LDA gives a 2D slab of NbS2 (two layers, parallel, S over a deeper S) a computed band gap Eg of 0.00 eV. r²SCAN+rVV10 predicts that FeCoNi (I4mm) has a computed band gap Eg of 0.00 eV. HSE06 predicts that In4AlGaAs4Sb2 (P3m1) (1 + 1 superlattice) has a computed band gap Eg of 0.55 eV. PBEsol0 gives ordered K0.25Na0.25Li0.5Cl0.5I0.5 (R3m) (1 + 1 superlattice) a computed band gap Eg of 5.00 eV. LAK predicts that a sheet of WSSe (two layers, parallel, S over Se) has a computed band gap Eg of 1.23 eV. HSEsol gives a 2D slab of Bi2Te3 a computed band gap Eg of 1.53 eV. PBEsol predicts that TaNbCN (Pmma) (1 + 1 superlattice) has a computed band gap Eg of 0.00 eV. HSE06@PBE gives ordered ZnS0.25Se0.5Te0.25 (I-42m) a computed band gap Eg of 2.12 eV. HSE06@PBE gives WMoSe2S2 (P-6m2) (2 + 2 superlattice) a computed band gap Eg of 1.26 eV. In the lab, WMoSe2S2 (alloy, P63/mmc) shows an optical gap of 1.74 eV (nanostructure, UV-Vis absorbance). HSEsol gives a 2D slab of SnS2 (two layers, parallel, S over a deeper S) a computed band gap Eg of 2.26 eV. GW (G0W0@PBE) predicts that ordered SrSe0.5S0.5 (P4/mmm) (1 + 1 superlattice) has a computed band gap Eg of 3.76 eV. r²SCAN+rVV10 gives TaNbW2Mo2 (Amm2) (1 + 1 superlattice) a computed band gap Eg of 0.00 eV. r²SCAN+D3(BJ) predicts that 2H-WSe2 has a computed band gap Eg of 1.12 eV. Experiment gives it a band gap of 1.2 eV (indirect). r2SCAN predicts that Ba2Sb (I4/mmm) has a computed band gap Eg of 0.00 eV. PBE predicts that ScTaO4 (Cmmm) has a computed band gap Eg of 2.54 eV. LDA predicts that a 2D slab of ordered InSe0.5S0.5 (two layers, turned 180°, Se over S) has a computed band gap Eg of 1.14 eV.